Within DFT (PBEsol), Hg3S2Te (P3m1) is found to have a density of 7.735 g/cm³, a mean distance to the nearest neighbour of 2.586 Å, a lattice constant a of 4.304 Å, a lattice constant c of 10.62 Å and a mean distance from the Hg site to its 4 nearest neighbours of 2.648 Å.

Within PET-OMat-S (machine-learned potential), MoFeCdAl9 (P-6m2) is found to have an energy of formation of -0.06 eV per atom.

Within DFT (PBEsol), AlNi4Ti (F-43m) is found to have a volume of 11.9 Å³ per atom.

SnMgGe2O7 (C2) was studied in DFT (PBEsol), where its energy of formation equals -1.91 eV per atom.

Within PBE+D3(BJ), Ga4TeSeS2 (P3m1) is found to have a volume of 24.5 Å³ per atom.

cubic perovskite AlLaO3 (shear strain of +3.38% between the [001] and [110] directions) was studied in r2SCAN meta-GGA, where its hole mass (harmonic mean over directions) equals 0.951 m_e.

HfTi2CN2 (P3m1) was studied in DFT (PBEsol), where its lowest optical phonon at the zone centre (negative if imaginary) equals 146.6 cm⁻¹.

B2 YMg was studied in r2SCAN meta-GGA, where its density of states within about 0.2 eV of the Fermi level equals 1.136 states/eV per atom, its mean Fermi velocity equals 3.570 10⁵ m/s, its shear modulus (Hill average) equals 27.38 GPa, its Young's modulus (Hill average) equals 68.09 GPa, its elastic constant C11 equals 61.11 GPa and its elastic constant C12 equals 35.78 GPa. Experimentally, YMg (Pm-3m) has a shear modulus of 26.8 GPa (Voigt average from measured stiffnesses), a C11 of 53.3 GPa and a C12 of 36.4 GPa.

Within DFT (PBE), NbTa3O10 (Pm) (-1% strain applied along the [010] axis) is found to have a volume of 14.0 Å³ per atom.

Al2Co3Ti (P-3m1) was studied in PET-OMat-S (machine-learned potential), where its volume equals 12.1 Å³ per atom.

Within DFT (PBEsol), tetragonal YOCl (+1.5% (001) biaxial strain) is found to have a lowest optical phonon at the zone centre (negative if imaginary) of 85.16 cm⁻¹, a mean electronic relative permittivity of 4.425, a long-wavelength refractive index (mean over directions) of 2.104 and a birefringence (extraordinary less ordinary index) of -0.065.

Within HSE06 hybrid DFT, K2NiO2 (I4/mmm) (-3% biaxial strain in the (001) plane) is found to have a net moment of 0.40 μB per atom.

Within DFT-LDA, wurtzite AlSb (P63mc) (+1.5% shear strain between [1-100] and [0001]) is found to have an energy relative to the unstrained cell of 0.476 meV/atom and a shear stress of 0.354 GPa.

Within DFT (PBEsol), GaIn2As3 (I-4m2) (biaxially strained by +2.4% in the (001) plane, cell otherwise fixed) is found to have an energy relative to the unstrained cell of 11.44 meV/atom and a mean in-plane stress, positive in tension of 2.801 GPa.

Al2LuLaO6 (R32) (-1.2% (0001) biaxial strain) was studied in MACE-MPA-0 (machine-learned potential), where its energy relative to the unstrained cell equals 4.489 meV/atom and its mean in-plane stress, positive in tension equals -5.733 GPa.

Within DFT-LDA, In2MgSiO6 (I4/m) is found to have an energy of formation of -2.30 eV per atom.

Within DFT (PBEsol), InAl2P3 (I-4m2) is found to have an energy of formation of -0.44 eV per atom.

Within DFT-LDA, SiAs2O7 (P63/m) is found to have a volume of 12.4 Å³ per atom.

Within DFT-LDA, Nb3Mg (Pm-3n) is found to have a density of states within about 0.2 eV of the Fermi level of 1.508 states/eV per atom.

Within PET-MAD-S 1.6 (machine-learned potential), Mo2WNb (Fm-3m) (remark: without LO-TO splitting) is found to have a top optical phonon of 209 cm⁻¹.

Pb2SbI (P4/mmm) was studied in PET-MAD-S 1.6 (machine-learned potential), where its lowest optical phonon at the zone centre (negative if imaginary) equals -63.40 cm⁻¹.

C15 Zn2Zr (Fd-3m) (P = 6 GPa) was studied in r2SCAN meta-GGA, where its volume equals 15.7 Å³ per atom. Measurements on Zn2Zr (Fd-3m) at ambient pressure find a volume of 16.86 Å³/atom (diffraction).

B2 MgAg (Pm-3m) was studied in SevenNet-0 (machine-learned potential), where its energy relative to the P3m1 structure equals -148.3 meV/atom.

Within DFT (PBEsol), CuPt-ordered GaInSb2 (R3m) (remark: without LO-TO splitting) is found to have a top optical phonon of 207 cm⁻¹.

LaCuOSe (P4/nmm) (-1.5% biaxial strain in the (110) plane) was studied in DFT-LDA, where its mean electron mass equals 0.52 electron masses.

Ge5Si2C (P3m1) was studied in DFT (PBEsol) (remark: doubtful), where its density of states within about 0.2 eV of the Fermi level equals 0.067 states/eV per atom.

AlAu2Mn (Fm-3m) was studied in r2SCAN meta-GGA (remark: without LO-TO splitting), where its top optical phonon equals 207 cm⁻¹.

SnSi2O6 (C222) (using the GeSi2O6 cell parameters) was studied in GLLB-SC, where its calculated band gap equals 6.34 eV.

Zn2VLa (P4/mmm) was studied in PET-OMat-S (machine-learned potential) (remark: not the ground state), where its energy of formation equals 0.05 eV per atom.

Within GLLB-SC, a two-dimensional structure of MoWS3Se (uniaxial strain of -1.6% in the sheet plane, transverse to the shortest primitive vector) is found to have a hole mass (harmonic mean over directions) of 0.494 m_e.

Within DFT-LDA, BaSe (Fm-3m) (using the SrSe cell parameters) (remark: without LO-TO splitting) is found to have a top optical phonon of 150 cm⁻¹. Experimentally, unstrained BaSe (Fm-3m) has a highest zone-centre phonon of 100 cm⁻¹ (infrared reflection TO mode).

In4Ag3Sb (Pm) was studied in DFT (PBE), where its density of states within about 0.2 eV of the Fermi level equals 0.350 states/eV per atom.